When BaCuRuAs2 (space group I-4m2) (+1% uniaxial strain along [001]) is calculated with DFT-PBE, the volume is 21.7 Å3/atom.

We ran rev-vdW-DF2 on GaBAsSb (space group R3m) and found that its formation enthalpy is 0.21 eV/atom.

When Ta₅TiC₆ (space group C2/m) is calculated with optB88-vdW (remark: doubtful: it includes the strain energy of another functional's geometry), the formation enthalpy is -0.82 eV/atom.

When CaSrHf₂O₆ (space group Amm2) is calculated with DFT-PBE, the electron effective mass is 0.56 mₑ.

We ran DFT-PBEsol on Ge₂BiSb₃Te₈ (space group Pm) ([100], [010] shear strain component = +4.5%) and found that its strain energy Es is 4.478 meV atom⁻¹ and its shearing stress (τ) is 0.850 GPa.

We ran DFT-PBEsol on Sc₂InGaO₆ (space group R3) (+1.5% biaxial strain in (0001), no Poisson relaxation) and found that its electron effective mass is 0.41 mₑ.

We ran DFT-PBE on Ga₃AlP₂As₂ (space group Pm) ((001) in-plane biaxial strain of -1.6%) and found that its calculated E_gap is 1.05 eV.

As measured, NiPt (P4/mmm) has a formation enthalpy of -19 kJ/mol (298 K, calorimetry). When NiPt (space group P2) is calculated with DFT-PBEsol (remark: doubtful: it includes the strain energy of another functional's geometry), the formation enthalpy is -0.03 eV/atom.

We ran PET-OMAD-S (machine-learned potential) on ScIn₃Al₂N₆ (space group P3m1) (uniaxial strain ε = +3% along [0001]) and found that its volume is 13.8 Å3/atom.

When CuNi₃In₂ (space group P6̄m2) ((0001) in-plane biaxial strain of -0.5%) is calculated with DFT-PBEsol, the a is 5.060 Å, the c is 4.135 Å, the calculated density is 8.499 g/cm3, the average nearest-neighbor distance ⟨dNN⟩ is 2.481 Å, the minimum distance from In to its nearest neighbors is 2.531 Å and the maximum distance from In to its first-shell neighbors is 2.565 Å.

In experiments on ZnSiO3 (C2/c), the volume is 11.05 Å³/atom (diffraction). We ran SevenNet-l3i5+D3(BJ) (machine-learned potential) on zinc metasilicate (ZnSiO₃) (space group Imm2) and found that its volume is 8.8 Å3/atom.

We ran DFT (LDA) on AlBN₂ (space group C2/m) (under 3 GPa) and found that its volume is 9.4 Å3/atom.

We ran Stillinger-Weber (force field) on Cd₃SeTe₂ (space group Imm2) and found that its volume is 31.8 Å3/atom.

When Nb₆CN₂ (space group P3̄m1) is calculated with rSCAN (remark: doubtful: the average over energy may be far from the value at the Fermi level itself, and can even change the other way), the DOS within ~0.2 eV of EF is 0.410 states/eV per atom.

When Ti₄CrAlN₂ (space group P6̄m2) is calculated with DFT-PBEsol, the magnetic moment per atom is 0.29 μB per atom.

When a sheet of AlTaSe2Te2 is calculated with HSEsol (remark: doubtful: this k-mesh is coarse for a metal), the electron work function is 5.10 eV.